First-principles data

Compound	Space group	Case	Theory	Remark	Result	experimental value
CoInGaO4	P2/m	-	HSE06	-	net moment 0.00 μB/atom	-
β-trilithium tantalate	-	-	an optimally tuned hybrid with spin-orbit coupling	-	theoretical band gap 7.28 eV	smallest direct gap = 4.85 eV (diffuse reflectance)
Mg$_{3}$In$_{28}$CrN$_{32}$(010) surface	P1	spin-restricted	r2SCAN	-	surface energy 1.32 J/m2	-
Ni$_{11}$Ir$_{24}$In	Pmmm	-	r2SCAN	the magnetic order is undecided	net moment 0.04 μB/atom	-
NaNi17CuIn36Sn5	P1	-	r2SCAN	-	volume 19.5 Å³/atom	-
Nd$_{3}$Fe$_{5}$O$_{12}$	Ia$\bar{3}$d	-	r2SCAN+U	-	shear modulus 74 GPa; Young's modulus 192 GPa	-
CsTi$_{3}$SnBi$_{4}$	P6/mmm	-	r2SCAN+rVV10	-	volume 30.2 Å³/atom	-
Ca23SnW7PoO48	P-1	-	r2SCAN	-	density 5.29 g/cm³; energy above competing phases 30 meV/atom; cohesive energy 6.00 eV/atom	-
Ca$_{7}$Nb$_{2}$O$_{12}$	P2/c	-	r2SCAN	-	density 3.86 g/cm³; cohesive energy 6.12 eV/atom	-
Ta4WReB4	P4/m	(201) surface	r2SCAN	-	work function 4.61 eV	-
ordered As$_{2}$Te$_{0.5}$Se$_{2.5}$	Cm	-	G0W0@r2SCAN (with r2SCAN's spin-orbit coupling added)	-	theoretical least direct gap by G0W0 with spin-orbit coupling 1.06 eV; theoretical excess of the least direct gap over the band gap by G0W0 with spin-orbit coupling 0.11 eV	-
La$_{4}$Sb$_{3}$F$_{3}$	R$\bar{3}$m	-	r2SCAN+rVV10	-	density 6.42 g/cm³; cohesive energy 5.44 eV/atom	-